With PBEsol, we obtain for CsCl-type InLa (Pm-3m) a bulk modulus K of 55 GPa.
Calculations on tetragonal LaCuCoP2 (I-4m2, No. 119) with HSE06 (remark: doubtful: it includes the strain energy of another functional's geometry) yield an E_f of -0.75 eV atom⁻¹.
Calculations on tetragonal GdPd2Si2 (I4/mmm, No. 139) (uniaxial [001] strain of -4.5%, laterally clamped) with HSE03 yield a net magnetization of 1.41 μB/atom.
Calculations on orthorhombic AuGe4 (Ccce, No. 68) with rSCAN (remark: doubtful: the k-mesh, or the interpolation on it, may be too coarse) yield a DOS within ~0.2 eV of E_F of 0.401 states/eV per atom.
Calculations on monoclinic PtSi2O4 (P21/c, No. 14) with rev-vdW-DF2 yield an absorption edge at α = 10 μm⁻¹ of 2.403 eV, a reflectance at 589 nm of 22.19 %, a RI at 589 nm of 2.750, a k (589 nm) of 0.275, a RI at 193 nm of 2.013 and a k (193 nm) of 1.299.
With HSE06, we obtain for monoclinic SbSc3S4Te2 (Cm, No. 8) a mean atomic volume of 33.8 A^3/atom.
Calculations on chi-WCo3 (+1.2% (0001) biaxial strain) with HSEsol (remark: doubtful) yield an E(ε) − E(0) of 6.783 meV/atom and an average in-plane normal stress (+ tensile, − compressive) of 7.752 GPa.
Calculations on monoclinic AlNbCN (C2/m, No. 12) with r2SCAN yield an E_f of -0.73 eV atom⁻¹.
Calculations on In2Zn2O5 (P-3m1) with HSE06 yield a calculated band-gap energy of 2.53 eV. Experimentally, In2Zn2O5 (phase not stated) has a band gap of 2.9 eV (3.6e+20 carriers per cm³).
Calculations on HfZrSe10 (Amm2) (-1.2% biaxial strain in the (001) plane) with HSE06+D3(BJ) yield a mean atomic volume of 24.0 A^3/atom.
Calculations on orthorhombic CoNiAgCu (Pmm2, No. 25) with EAM (force field) yield a bulk modulus K of 128 GPa.
Calculations on rhombohedral Fe4CoAl2 (R-3m, No. 166) with PBEsol yield a DOS within ~0.2 eV of E_F of 0.886 states/eV per atom, a DOS spin polarization near E_F of 12.33 %, a largest atomic spin magnetic moment of 2.051 Bohr magnetons, a MAE per atom (> 0 for easy axis) of 0.090 meV/atom, a uniaxial magnetocrystalline anisotropy constant K_u (positive for easy axis) of 1.280 MJ/m³ and an orbital magnetic moment of the most magnetic element of 0.042 Bohr magnetons.
With rev-vdW-DF2, we obtain for hexagonal Ti3Ru2Ga3 (P-62m, No. 189) (remark: doubtful: it includes the strain energy of another functional's geometry) an E_f of -0.47 eV atom⁻¹.
With PBEsol+D3, we obtain for monoclinic CdBH5 (C2/c, No. 15) a calculated lowest direct bandgap of 2.269 eV.
With HLE17, we obtain for tetragonal Ba2PrRuO6 (P4/mmm, No. 123) a DOS within ~0.2 eV of E_F of 0.410 states/eV per atom, a DOS spin polarization near E_F of -4.02 % and a largest atomic spin magnetic moment of 1.993 Bohr magnetons. Experiment gives Ba2PrRuO6 (P21/c) an ordered moment of 2.2 μB (for Pr, give or take 0.1, at 7 K, by neutron diffraction).
Calculations on triclinic C10H18Br2N4S2Sn (P-1, No. 2) ([010] axis strained uniaxially by +2.4%) with rVV10 (remark: doubtful: the cells may differ in a second way, such as a distortion that only some of them made, so their differences needn't come from the stated change) yield a calculated band-gap energy of 3.17 eV.
With PBEsol, we obtain for MnRu2Zn (Fm-3m) (remark: not the ground state) an E_f of 0.06 eV atom⁻¹.
Calculations on tetragonal Ti4CrMoPt2 (P4/mmm, No. 123) with PET-OMat-S (machine-learned potential) yield a mean atomic volume of 15.3 A^3/atom.
Calculations on tetragonal Zn2SeO (P-4m2, No. 115) with LDA yield a lowest optical phonon frequency at Γ (imaginary shown as negative) of 36.63 cm⁻¹.
With SevenNet-0 (machine-learned potential), we obtain for tetragonal ZrPt2Ga (P42/mmc, No. 131) (remark: without LO-TO splitting) a maximum zone-center phonon frequency (no LO-TO splitting) of 216 cm⁻¹.
With PBEsol, we obtain for Mo3MnSn2C2 (P3m1) an E_f of -0.06 eV atom⁻¹.
With r2SCAN, we obtain for tetragonal TiMoCo3Pt3 (P-4m2, No. 115) (-2.25% (001) biaxial strain) a net magnetization of 0.47 μB/atom.
Calculations on orthorhombic CaAg2GeO4 (I222, No. 23) with r2SCAN yield an E_f of -1.55 eV atom⁻¹.
With G0W0+BSE, we obtain for orthorhombic GeSi3O8 (Cmmm, No. 65) (same cell size and shape as SnSi3O8) a RI at 589 nm (incl. excitons) of 1.873.